Simulation summary

Crystal	Symmetry	Case	experimental value	Method	Remark	Result
GaSn₂Sb	Pmn2₁, No. 31	-	-	r²SCAN+rVV10	-	crystal density 5.63 g/cm³; energy of cohesion 3.27 eV per atom; DOS at the Fermi level 0.01 per eV per atom
FeIn₂Ga₂O₆N	P6₃mc, No. 186	-	-	r²SCAN+U	-	average volume per atom 11.6 Å³ per atom
SrGePN₃	P3₁21, No. 152	-	-	r2SCAN	-	crystal density 3.87 g/cm³; energy of cohesion 4.67 eV per atom
BaVO₃	R3̄m, No. 166	-	-	r2SCAN	-	minimum zone-centre optical phonon frequency over the two magnetic orderings -581 cm-1
La3Rh2Ge4	C2/m	(100) surface	-	r2SCAN	-	specific surface energy 1.04 J/m2
YZn11	Pm-3m	-	-	r2SCAN	-	average volume per atom 15.5 Å³ per atom
GaRuO₄	P4̄2₁m, No. 113	-	-	HSE06	-	HSE06 mean altermagnetic band splitting 0.059 eV
Ba₂Sb₂Te₅	Pnnm, No. 58	-	-	r²SCAN+rVV10	-	magnetization M 0.00 μB/atom
Sr₃Sn	Pm3̄m, No. 221	-	-	r2SCAN	-	bulk modulus B0 24 GPa
Ag₃VO₄ (silver orthovanadate)	Pnma, No. 62	-	-	HSEsol	-	computed energy band gap 2.24 eV
Cu2TaNiS4	P-42m	-	-	r²SCAN+rVV10	-	formation energy -0.65 eV per atom
Rh₂Sn₆Ge	P3̄m1, No. 164	-	-	r2SCAN	-	average volume per atom 24.5 Å³ per atom
LiMgH3	R3c	-	-	r2SCAN	-	formation energy -0.34 eV per atom
Na2Se2O7	Pnma	-	Na2Se2O7 (phase not stated): formation enthalpy -1322 kJ/mol (single crystal, 298.15 K, calorimetry)	HSE06	-	formation energy -1.06 eV per atom
Sn(OH)Br	P4₂/nmc, No. 137	-	-	r²SCAN+rVV10	-	average volume per atom 21.4 Å³ per atom
antiperovskite Fe₃RhN	-	-	saturation moment per atom 1.66 μB (powder, saturation magnetisation)	r2SCAN	-	magnetization M 1.92 μB/atom
BiNbSb₂Te₆	P312, No. 149	-	-	r²SCAN+rVV10	-	average volume per atom 31.9 Å³ per atom
Ga₂MoO₆	Pbcn, No. 60	-	-	PET-MAD, harmonic, on a structure that the potential relaxed and DFT didn't	-	minimum optical mode frequency at Γ from a machine-learning force field (MLFF, imaginary modes negative) -47 cm-1; ω_max(Γ) (MLIP, no LO-TO splitting) 921 cm-1; phonon ω_min over cell-doubling q (ML potential, < 0 if imaginary) -40 cm-1; MLIP minimum phonon frequency ω_min (negative if imaginary, otherwise 0) -47 cm-1; MLIP maximum phonon frequency 921 cm-1
Mn2IrPd2Cu	P-4m2	-	-	r2SCAN	the magnetic order is undecided	magnetization M 0.00 μB/atom
SrYO₂	P2₁/m, No. 11	-	-	r2SCAN	-	magnetization M 0.01 μB/atom
YCoTiI₇	P2/c, No. 13	-	-	r²SCAN+U+rVV10	-	formation energy -1.03 eV per atom
GeSiN2S	P21/c	-	-	r²SCAN+rVV10	-	formation energy -0.74 eV per atom
U₃Si (triuranium silicide)	C2/m, No. 12	-	U3Si (body-centered tetragonal, I4/mcm): density 15.58 g/cm³ (X-ray diffraction)	r2SCAN	-	crystal density 16.17 g/cm³; E_compound − E_competing phases 56 meV per atom; energy of cohesion 5.47 eV per atom; DOS at the Fermi level 1.68 per eV per atom
ZrNiCu2	P21/c	-	-	r2SCAN	-	crystal density 8.36 g/cm³; E_compound − E_competing phases 6 meV per atom; energy of cohesion 4.80 eV per atom; DOS at the Fermi level 0.53 per eV per atom
Cs₄CuAlTe₄	I222, No. 23	-	-	r2SCAN	-	formation energy -1.03 eV per atom
2H-molybdenum diselenide	P6₃/mmc, No. 194	-	density 6.9 g/cm³ (hexagonal, 298 K), cohesive energy 4.55 eV per atom (heats of formation)	r²SCAN+rVV10	-	crystal density 6.81 g/cm³; E_compound − E_competing phases -236 meV per atom; energy of cohesion 4.56 eV per atom
UReO₆	P2₁/c, No. 14	-	-	r²SCAN+rVV10	-	largest atomic magnetic moment 0.72 Bohr magnetons; volume magnetization μ0M 0.00 T; energy by which FM order is favored over the best competing order -3 meV per magnetic atom
BaGa₄C₅	P2₁/m, No. 11	-	-	r²SCAN+rVV10	-	average volume per atom 15.9 Å³ per atom
Na₃MoN₃	Pc, No. 7	-	-	SCAN	-	computed energy band gap 2.39 eV
BaSbAs₂	C2/m, No. 12	start: HSE06	-	G₀W₀@HSE06 with spin-orbit coupling	-	energy margin of the topological classification (G0W0) 0.12 eV; signed inversion gap at the G0W0 level (negative when bands are inverted) -0.12 eV; lasting inversion energy from one-shot GW -0.12 eV
Ba₃YWAs₅	P1̄, No. 2	-	-	HSE06	-	computed energy band gap 1.01 eV
LaCu₂InO₅	I4/mcm, No. 140	-	-	r2SCAN	-	largest atomic magnetic moment 0.54 Bohr magnetons; volume magnetization μ0M 0.00 T; energy by which FM order is favored over the best competing order -95 meV per magnetic atom